The (010) surface of alpha-Li2IrO3 (space group C2/m) (12.6 Å film) was studied in HISS+SOC, where its theoretical smallest direct gap equals 1.488 eV. In experiments on bulk Li2IrO3 (C2/m), the band gap is 0.34 eV (optical conductivity onset).
Au8Ag3Ga2 (space group Cmmm, #65) was studied in DFT-HSE06, where its density of states within about 0.4 eV of the Fermi level equals 0.265 states/eV per atom.